Calculated properties

Q: What does HSE06 hybrid DFT give for BaPdHgGa (No. 160)?
A: The bulk modulus B_0 is 48 GPa.

Q: What does DFT (PBEsol) give for Hf₂VMo₂ (No. 166)?
A: The bulk modulus B_0 is 162 GPa.

Q: What does DFT (PBEsol) give for SrMg2Si2 (I4/mmm)?
A: The bulk modulus B_0 is 55 GPa.

Task: estimate the MACE-MPA-0 (machine-learned potential) result for Ta2MoCu6Al3 (Cmmm).
Answer: bulk modulus B_0 161 GPa

Task: estimate the GFN1-xTB (tight binding) result for GaAl₂BAs₄ (No. 156).
Answer: bulk modulus B_0 79 GPa

Q: What does DFT (PBEsol) give for BaErB₂O₆ (No. 148)?
A: The bulk modulus B_0 is 83 GPa.

Q: What does DFT (PBEsol) give for YAg₅ (No. 216)?
A: The bulk modulus B_0 is 103 GPa.

Task: estimate the PET-OMat-S (machine-learned potential) result for Zr₂TiNiSi₄ (No. 6).
Answer: bulk modulus B_0 132 GPa

Q: What does DFT (PBEsol) give for Ga4GeSb2Te (I-42m)?
A: The bulk modulus B_0 is 51 GPa.

Q: What does PET-OMat-S (machine-learned potential) give for Al₂TeS₂ (No. 9)?
A: The bulk modulus B_0 is 33 GPa.

Task: estimate the DFT (PBEsol) result for Ta₂NiSi₂ (No. 71).
Answer: bulk modulus B_0 231 GPa

Experimentally, SrCO3 (Pnma) has a bulk modulus of 62 GPa (powder, high-pressure X-ray diffraction).
Task: estimate the BEEF-vdW result for SrCO3 (R3m).
Answer: bulk modulus B_0 47 GPa

Q: What does DFT (PBEsol) give for Ru5GeSi4 (P4/mmm)?
A: The bulk modulus B_0 is 270 GPa.

Task: estimate the MACE-MPA-0 (machine-learned potential) result for Pt₄Cu (No. 87).
Answer: bulk modulus B_0 227 GPa

Q: What does PET-OMAD-S (machine-learned potential) give for MgZn4Se5 (I-4)?
A: The bulk modulus B_0 is 58 GPa.

Q: What does DFT (PBEsol) give for CaYPd₂ (No. 123)?
A: The bulk modulus B_0 is 70 GPa.

Task: estimate the DFT (PBEsol) result for CaNi₃Al₂ (No. 191).
Answer: bulk modulus B_0 115 GPa

Task: estimate the DFT (PBEsol) result for BaCaRh₂Ge₂ (No. 99).
Answer: bulk modulus B_0 38 GPa

Task: estimate the DFT (PBEsol) result for Na₂MgZrTe₄ (No. 10).
Answer: bulk modulus B_0 33 GPa

Task: estimate the DFT (PBEsol) result for HgBeZn₂S₂Se₂ (No. 3).
Answer: bulk modulus B_0 70 GPa

Q: What does SevenNet-0 (machine-learned potential) give for BaGa₂ (No. 227)?
A: The bulk modulus B_0 is 34 GPa.

Q: What does r2SCAN meta-GGA give for Li₂Ga₂SSe₃ (No. 5)?
A: The bulk modulus B_0 is 42 GPa.

Task: estimate the PET-OMAD-S (machine-learned potential) result for TaNbPd3 (Cmcm).
Answer: bulk modulus B_0 185 GPa

Task: estimate the PET-OMat-S (machine-learned potential) result for Rb₄BeP₂ (No. 166).
Answer: bulk modulus B_0 15 GPa